With MACE-MPA-0+D3(BJ) (machine-learned potential), we obtain for rhombohedral MoAsF in R3m (+2.25% uniaxial strain along [1-100], other dimensions held) a ΔE vs. the undeformed cell of 1.666 meV atom⁻¹ and a uniaxial stress (+ tensile, − compressive) of 1.127 GPa. With DFT (r2SCAN), we obtain for ice VIII (H2O) in I41/amd (+1% biaxial strain in the (001) plane) a calculated Eg^dir of 6.134 eV. Experiment gives unstrained H2O (ice, P63/mmc) an optical gap of 7.4 eV (ultraviolet absorption edge). With DFT-PBE, we obtain for WTeMo2O12 in P4 (-1.5% biaxial strain in the (100) plane) a calculated Eg^dir of 0.844 eV. With DFT (r2SCAN), we obtain for monoclinic LiV3Mn2O8 in C2/m a highest spin moment of any atom of 4.410 Bohr magnetons. Calculations on hexagonal Au2BiSn in P-6m2 with DFT-PBE yield a formation energy per atom of 0.0 eV per atom. Calculations on trigonal ordered MgS0.5Te0.5 in P3m1 with DFT (LDA) yield an average volume per atom of 27 A^3/atom. Calculations on rhombohedral InAlO3 in R3c with GW (G0W0 from PBE) yield a calculated Eg of 4.2 eV. Calculations on monoclinic ordered Hf0.25Ti0.75O2 in P2/m with hybrid DFT (HSE06) yield a calculated Eg^dir of 3.668 eV. With GW (G0W0 from PBE), we obtain for rhombohedral SnHgS2 in R3m a calculated Eg of 0.8 eV. Calculations on monoclinic NiPt in P2 with DFT-PBEsol (remark: doubtful: it includes the strain energy of another functional's geometry) yield a formation energy per atom of 0.0 eV per atom. In experiments on NiPt (P4/mmm), the formation enthalpy is -19 kJ/mol, or -0.096 eV/atom (298 K, calorimetry). Calculations on orthorhombic ordered Sn0.25Si0.75O2 in Immm (-3% biaxial strain in the (001) plane) with PBE+D3 yield a calculated Eg^dir of 3.844 eV. With DFT-PBEsol, we obtain for tetragonal NaGaS2 in I-42d a formation energy per atom of -1.0 eV per atom. With optB88-vdW, we obtain for GeSn2N4 in P21/m an average electron effective mass of 0.15 m_e. With DFT-PBE, we obtain for trigonal Sc2Ge2S5 in P-3m1 an average electron effective mass of 0.38 m_e. With DFT (LDA), we obtain for a sheet of Hf4SSeTe6 an electron work function of 5.0 eV. With DFT-PBE, we obtain for rhombohedral SmLa in R-3m (-0.75% uniaxial strain along [1-100]) a length of lattice vector a of 3.714 angstrom, a unit-cell parameter c of 18.47 angstrom, a calculated density of 6.499 g/cm³, an average nearest-neighbour interatomic distance of 3.714 angstrom, a minimum distance from Sm to its nearest neighbors of 3.714 angstrom and a longest center-to-vertex distance in the Sm coordination polyhedron of 3.758 angstrom. With revPBE, we obtain for tetragonal TiAg in P4/nmm (on the lattice of TiCu) a calculated Eg of 0.0 eV. With MACE-MPA-0+D3(BJ) (machine-learned potential), we obtain for trigonal ordered AlSe0.75S0.25 in P3m1 (remark: without LO-TO splitting) a highest-frequency Γ mode without LO–TO splitting of 434 cm⁻¹. With MACE-MPA-0 (machine-learned potential), we obtain for B2 NiMn in Pm-3m (-3% uniaxial strain along [111]) a ΔE vs. the undeformed cell of 11.48 meV atom⁻¹ and a uniaxial stress (+ tensile, − compressive) of -10.10 GPa. Calculations on zinc telluride (+2.25% biaxial strain in the (001) plane) with DFT-PBEsol (remark: without LO-TO splitting) yield a highest-frequency Γ mode without LO–TO splitting of 175 cm⁻¹. In the lab, unstrained ZnTe (zinc blende, F-43m) shows a highest zone-centre phonon of 177 cm⁻¹ (single crystal, 300 K, off-resonance Raman). Calculations on rhombohedral Sn2Sb2Te5 in R3m (+2% biaxial strain in the (0001) plane) with DFT (LDA) yield a ΔE vs. the undeformed cell of 5.531 meV atom⁻¹ and a mean in-plane stress (negative in compression) of 1.369 GPa. Calculations on orthorhombic Pb2BiNbO6 in Amm2 (+1% uniaxial strain along [001]) with DFT-PBE yield a ΔE vs. the undeformed cell of -0.064 meV atom⁻¹ and a uniaxial stress (+ tensile, − compressive) of 0.138 GPa. Calculations on monoclinic Sn2ZrGeS4Se4 in C2 with PET-OMAD-S (machine-learned potential) (remark: without LO-TO splitting) yield a highest-frequency Γ mode without LO–TO splitting of 377 cm⁻¹. Calculations on a sheet of LiBr (+3.2% biaxial strain in its plane) with DFT-PBEsol yield an ionization potential of 7.2 eV. Calculations on tetragonal Bi2ScAlO6 in P4/mmm (at 8 GPa) with DFT-PBEsol yield a calculated Eg^dir of 1.046 eV. Calculations on tetragonal BaAl2HfO6 in P4/mmm with MACE-MPA-0 (machine-learned potential) yield an arithmetic mean of the Voigt and Reuss shear moduli of 89.82 GPa, a Young's modulus (Voigt–Reuss–Hill average) of 231.0 GPa, a C11 of 274.1 GPa, a C12 of 174.1 GPa, a C13 of 106.6 GPa and a C33 of 298.3 GPa. Calculations on tetragonal bismuth oxychloride with PBE+D3(BJ) yield a calculated Eg^dir of 2.922 eV. When it is measured, the smallest direct gap is 3.5 eV (298 K, optical absorption). With HSE06@PBE, we obtain for an ultrathin sheet of MoSeTe (+1% biaxial strain in its plane) a calculated Eg^dir of 1.765 eV. With DFT-PBEsol, we obtain for orthorhombic ZrNiSi2 in Pmn21 an average volume per atom of 14 A^3/atom. With optB88-vdW, we obtain for tetragonal nickel oxide in P4/nmm (on the lattice of GeO) a calculated Eg of 0.0 eV. In experiments on unstrained NiO (phase not stated), the band gap is 3.7 eV (from high-temperature measurements, conductivity and photoconductivity). With DFT-PBEsol, we obtain for Pt4GeSi in P-6m2 (at 6 GPa) a length of lattice vector a of 4.132 angstrom, a unit-cell parameter c of 5.886 angstrom, a calculated density of 16.81 g/cm³ and an average nearest-neighbour interatomic distance of 2.520 angstrom. Calculations on K2AuF4 in C2/m with PBE+D3(BJ) yield a density of states within about 0.2 eV of the Fermi energy of 0.509 states/eV per atom.